{"compound": "NiPt₂W₃", "space_group": "P4/mmm, No. 123", "method": "DFT-LDA", "density of states within about 0.2 eV of the Fermi level [states/eV per atom]": 0.666, "shear modulus (Hill average) [GPa]": 163.4, "Young's modulus (Hill average) [GPa]": 422.5, "elastic constant C11 [GPa]": 677.3, "elastic constant C12 [GPa]": 127.2, "elastic constant C13 [GPa]": 230.8}
{"compound": "AgLi₂Sr", "space_group": "Cmcm, No. 63", "method": "HSE", "remark": "doubtful", "density of states within about 0.2 eV of the Fermi level [states/eV per atom]": 0.448}
{"compound": "CdMgCa₄P₂As₂", "space_group": "Cm, No. 8", "system": "biaxially strained by -0.5% in the (001) plane", "method": "r²SCAN", "electron effective mass [electron masses]": 0.40}
{"compound": "AuLi4", "space_group": "I4/m", "method": "SevenNet-l3i5 (machine-learned potential)", "elastic constant C44 [GPa]": 17.50, "Poisson's ratio (Hill average)": 0.347, "longitudinal speed of sound in a polycrystal [km/s]": 2.885, "transverse speed of sound in a polycrystal [km/s]": 1.397, "elastic Debye temperature [K]": 183.8}
{"compound": "chalcopyrite AgInS2", "space_group": "I-42d", "system": "-1.5% uniaxial strain along [110]", "method": "CHGNet 0.3.0 (machine-learned potential)", "volume [Å³ per atom]": 25.2, "measured": "unstrained AgInS2 (I-42d): volume = 24.16 Å³/atom (diffraction)"}
{"compound": "ZrSPo", "space_group": "Pnma, No. 62", "system": "uniaxial strain ε = +3% along [100]", "method": "PET-MAD-S 1.6+D3(BJ) (machine-learned potential)", "volume [Å³ per atom]": 28.6}
{"compound": "C26H10F4S4", "space_group": "P21/c", "system": "at 2 GPa", "method": "HSE06+D3(BJ)", "remark": "doubtful: the cell isn't fully relaxed", "calculated smallest direct gap [eV]": 2.754, "hole mass (harmonic mean over directions) [m_e]": 3.982}
{"compound": "AlScY₂N₄", "space_group": "Pmm2, No. 25", "method": "r²SCAN", "electron effective mass [electron masses]": 0.30}
{"compound": "manganous oxide", "space_group": "Cm, No. 8", "system": "at p = 2 GPa", "method": "PBEsol+DMFT", "largest lasting moment of a d shell in the paramagnet [μB]": 4.802, "largest instantaneous moment of a d shell [μB]": 4.822}
{"compound": "BiGaMg₂O₆", "space_group": "R3, No. 146", "method": "GGA-PBEsol", "lattice constant a [Å]": 5.228, "lattice constant c [Å]": 13.96, "density [g/cm³]": 6.383, "mean distance to the nearest neighbour [Å]": 2.006}
{"compound": "VMnCoGe", "space_group": "P4mm", "method": "r²SCAN", "formation energy [eV per atom]": -0.04}
{"compound": "MgNiSn2O6", "space_group": "R3", "method": "GGA-PBEsol", "remark": "doubtful", "hole mass (harmonic mean over directions) [m_e]": 8.889}
{"compound": "Sc4Pd3In", "space_group": "R-3m", "method": "PET-OMat-S (machine-learned potential)", "volume [Å³ per atom]": 19.3}
{"compound": "Al₃RhPt₂", "space_group": "P4/mmm, No. 123", "method": "GGA-PBEsol", "density of states within about 0.2 eV of the Fermi level [states/eV per atom]": 0.384, "shear modulus (Hill average) [GPa]": 45.81, "Young's modulus (Hill average) [GPa]": 128.0, "elastic constant C11 [GPa]": 239.6, "elastic constant C12 [GPa]": 178.8, "elastic constant C13 [GPa]": 199.5}
{"compound": "Au₃CuNi₂Pt₆Rh₄", "space_group": "P1, No. 1", "method": "MACE-MPA-0 (machine-learned potential)", "shear modulus (Hill average) [GPa]": 60.41, "Young's modulus (Hill average) [GPa]": 165.0, "Poisson's ratio (Hill average)": 0.366, "longitudinal speed of sound in a polycrystal [km/s]": 4.186, "transverse speed of sound in a polycrystal [km/s]": 1.925, "elastic Debye temperature [K]": 261.9}
{"compound": "C₇Br₉N", "space_group": "Fdd2, No. 43", "method": "HSE06+D3(BJ)", "calculated smallest direct gap [eV]": 4.024}
{"compound": "In₄NSb₃", "space_group": "I222, No. 23", "system": "at p = 4 GPa", "method": "GGA-PBEsol", "remark": "doubtful: the k-mesh, or the interpolation on it, may be too coarse", "density of states within about 0.2 eV of the Fermi level [states/eV per atom]": 0.470}
{"compound": "HgGeSe", "space_group": "P3m1, No. 156", "method": "rSCAN", "density of states within about 0.2 eV of the Fermi level [states/eV per atom]": 0.141}
{"compound": "Lu₈O₈H₇F", "space_group": "R3m, No. 160", "system": "at p = 20 GPa", "method": "r2SCAN+SOC", "calculated band gap [eV]": 3.33}
{"compound": "PtPdIn4", "space_group": "P4/mmm", "method": "PET-OMat-S (machine-learned potential)", "volume [Å³ per atom]": 22.6}
{"compound": "Zn₂Au₂LaMg", "space_group": "C2/m, No. 12", "method": "HISS", "density of states within about 0.2 eV of the Fermi level [states/eV per atom]": 0.489}
{"compound": "Al₆NiCo₅", "space_group": "Cmmm, No. 65", "method": "PBEsol+DMFT", "calculated band gap [eV]": 0.00}
{"compound": "PdRb₂O₂", "space_group": "Immm, No. 71", "method": "MACE-MPA-0 (machine-learned potential)", "bulk modulus [GPa]": 44}
{"compound": "Pb₂Mg₂SbPAs₂", "space_group": "P1, No. 1", "method": "HSE", "calculated band gap [eV]": 0.38}